Simulation summary

Task: estimate the DD-r2SCANH result for orthorhombic KTaO₃ (space group Cmmm, no. 65).
Answer: theoretical band gap 4.31 eV
When KTaO3 (Pm-3m) is measured, the band gap is 3.4 eV.

Q: What does HSE06+D3(BJ) give for triclinic C₁₈H₁₀Cl₂O₂S₂ (space group P1̄, no. 2)?
A: The theoretical band gap is 2.01 eV.
As measured, it has an optical gap of 2.08 eV (295 K, optical spectroscopy).

Task: estimate the LAK result for rhombohedral YGaN₂ (space group R3̄m, no. 166).
Answer: theoretical band gap 2.15 eV

Task: estimate the HSEsol result for monoclinic C₆H₉NO₄S (space group P2₁/c, no. 14) (at 2 gigapascals).
Answer: theoretical band gap 4.73 eV

Task: estimate the AM05 result for orthorhombic Li₃PO₄ (space group Pnma, no. 62) (ε_biax = +3% in the (010) plane).
Answer: theoretical band gap 5.84 eV
As measured, unstrained Li3PO4 (Pnma) has an optical gap of 8.37 eV (single crystal, 78 K, optical absorption edge at K = 100 cm-1).

Q: What does vdW-DF-C09 give for triclinic ordered In₀.₅Al₀.₂₅Ga₀.₂₅Se (space group P1, no. 1) (ε_biax = +1.6% in the (010) plane)?
A: The theoretical band gap is 0.44 eV.

Task: estimate the HSE06 result for rhombohedral Sr₂PtLi (space group R3m, no. 160) (at the lattice parameters of Sr₂PtZn).
Answer: theoretical band gap 0.00 eV

Q: What does HSE06 give for trigonal CsCaSbCl₆ (space group P312, no. 149) (ε_biax = +0.5% in the (0001) plane)?
A: The theoretical band gap is 4.44 eV.

Task: estimate the HSE06+D3(BJ) result for C18H10F2N2O4 (space group P-1) (at 1 GPa).
Answer: theoretical band gap 0.00 eV

Q: What does HISS+SOC give for AlSbSSe3 (space group P1)?
A: The theoretical band gap is 2.72 eV.

Q: What does PBEsol give for orthorhombic ordered PtGe₀.₅Si₀.₅ (space group Pmc2₁, no. 26)?
A: The theoretical band gap is 0.00 eV.

Q: What does r²SCAN give for trigonal Ge₂Sn₄Se₅Te (space group P3m1, no. 156)?
A: The theoretical band gap is 0.39 eV.

Q: What does HSE06 give for W2MoCo2Ni7 (space group C2/m) (-4.5% biaxial strain in the (010) plane, other dimensions held)?
A: The theoretical band gap is 0.00 eV.

Task: estimate the r²SCAN result for monoclinic SnPtS₃Se (space group Pm, no. 6).
Answer: theoretical band gap 1.06 eV

Q: What does HSE06 give for Ti2TaNbCu2Al10 (space group I4/mmm)?
A: The theoretical band gap is 0.00 eV.

Q: What does r²SCAN give for tetragonal CsIn₃ (space group I4̄m2, no. 119) (under uniaxial strain of -0.5% in the [001] direction)?
A: The theoretical band gap is 0.15 eV.

Q: What does PBEsol+DMFT give for tetragonal Fe₄Co₃ (space group I4/mmm, no. 139) (at 16 gigapascals)?
A: The theoretical band gap is 0.00 eV.

Task: estimate the PBEsol+D3(BJ) result for tetragonal Ba₂CuCd₄Al₃ (space group P4̄m2, no. 115).
Answer: theoretical band gap 0.00 eV

Q: What does PBEsol give for rhombohedral Ca₄CdSn₂ (space group R3̄m, no. 166) (at 6 gigapascals)?
A: The theoretical band gap is 0.00 eV.

Q: What does HSE12s give for tetragonal CuAuLi₈ (space group I4₁/a, no. 88) (ε_biax = -1% in the (001) plane)?
A: The theoretical band gap is 0.00 eV.

Task: estimate the r²SCAN result for Nb5MoPt4 (space group P4/mmm).
Answer: theoretical band gap 0.00 eV

Task: estimate the MN15-L result for tetragonal Ru₂Co₃PtAl₆ (space group P4/mmm, no. 123).
Answer: theoretical band gap 0.00 eV

Task: estimate the HSE06+D3 result for monoclinic C₃H₉ClSi (space group P2₁/m, no. 11) (at 2 gigapascals).
Answer: theoretical band gap 7.67 eV

Q: What does HISS give for orthorhombic ZrNbCN (space group Pmma, no. 51) (ε_biax = -0.5% in the (001) plane)?
A: The theoretical band gap is 0.00 eV.

Q: What does HSE06 give for NpGe3 (space group P4/mmm)?
A: The theoretical band gap is 0.00 eV.

Task: estimate the evGW0@r2SCAN result for MgHg2Be2Se5 (space group I-4m2).
Answer: theoretical band gap 1.84 eV

Q: What does WC give for monoclinic HfMnAu₆ (space group C2/m, no. 12) (under uniaxial strain of +3.6% in the [010] direction)?
A: The theoretical band gap is 0.00 eV.

Q: What does HSE06 give for rhombohedral RuGaCl₆ (space group R3̄, no. 148)?
A: The theoretical band gap is 1.64 eV.

Task: estimate the r2SCAN+D3(BJ) result for hexagonal Xe (space group P6₃/mmc, no. 194) (at 6 gigapascals).
Answer: theoretical band gap 7.08 eV
In experiments on Xe (solid) at ambient pressure, the band gap is 9.3 eV (at normal density).

Q: What does HSE06 give for orthorhombic CoRuZrSi₂ (space group F222, no. 22)?
A: The theoretical band gap is 0.00 eV.

Q: What does HSEsol give for monoclinic SrCF (space group C2/m, no. 12) (ε_biax = -1.5% in the (001) plane)?
A: The theoretical band gap is 4.98 eV.

Task: estimate the PBEsol+DMFT result for tetragonal TaRuCoGa (space group P4̄2m, no. 111).
Answer: theoretical band gap 0.00 eV